First-principles data

Compound, Symmetry, System, measured, Theory, Remark, Highest-frequency Γ mode without LO–TO splitting [cm⁻¹]
CaZnPH, R-3m, -, -, PBEsol, without LO-TO splitting, 1295
hexagonal diamond silicon, "P63/mmc, No. 194", -, "highest zone-centre phonon 516 cm⁻¹ (4-layer polytype, powder, Raman at room temperature)", r2SCAN, without LO-TO splitting, 514
PuRh3, "Pm-3m, No. 221", +1.2% biaxial strain in the (111) plane, -, PBEsol, without LO-TO splitting, 179
ZrHgS2, "R-3m, No. 166", -, -, PET-OMAD-S (machine-learned potential), without LO-TO splitting, 340
FeCuAs2O6, "R3, No. 146", -, -, PET-OMat-S (machine-learned potential), without LO-TO splitting, 686
Y3Tl, "Pm-3m, No. 221", -1.5% biaxial strain in the (111) plane, -, HSE06, without LO-TO splitting, 176
Hf2ZrSiSe8, "P-42m, No. 111", -, -, PBEsol, without LO-TO splitting, 356
BeCuSn2As4, "I-4, No. 82", -, -, PET-MAD-S 1.6 (machine-learned potential), without LO-TO splitting, 495
FePt6Cu, "P4/mmm, No. 123", -, -, EAM (force field), without LO-TO splitting, 202
Ba2Nb3O8, "C2/m, No. 12", -, -, PET-OMat-S (machine-learned potential), without LO-TO splitting, 591
Sr2PtNi3, R-3m, -, -, PBEsol, without LO-TO splitting, 205
BaPbHgO2Br2, Cm, -, -, PBEsol, without LO-TO splitting, 560
HgZn2S2Te, P3m1, -, -, PET-OMAD-S (machine-learned potential), without LO-TO splitting, 324
ZrTi5N8, Cmmm, -, -, MACE-MPA-0 (machine-learned potential), without LO-TO splitting, 754
In3Al2P3As2, "Cm, No. 8", -, -, PET-OMat-S (machine-learned potential), without LO-TO splitting, 404
CsMnVCl6, "P312, No. 149", -, -, MACE-MPA-0 (machine-learned potential), without LO-TO splitting, 299
MoIrCu4, "F-43m, No. 216", -, -, PET-OMAD-S (machine-learned potential), without LO-TO splitting, 420
cadmium aluminate, "Imma, No. 74", -, -, HSE03, without LO-TO splitting, 737
Co4Fe, "R-3m, No. 166", -, -, EAM (force field), without LO-TO splitting, 295
Ga2B2N3P, "R3m, No. 160", -, -, PET-OMAD-S (machine-learned potential), without LO-TO splitting, 1102
AuIn3P2Te2, P-4m2, -, -, PBEsol, without LO-TO splitting, 295
CdSn2ZnO4, "Imm2, No. 44", -, -, SevenNet-l3i5+D3(BJ) (machine-learned potential), without LO-TO splitting, 520
Mg3Y3PtCu2, "P-62m, No. 189", -, -, SevenNet-l3i5 (machine-learned potential), without LO-TO splitting, 237
HfMoSe3Te, "P3m1, No. 156", -, -, rVV10, without LO-TO splitting, 245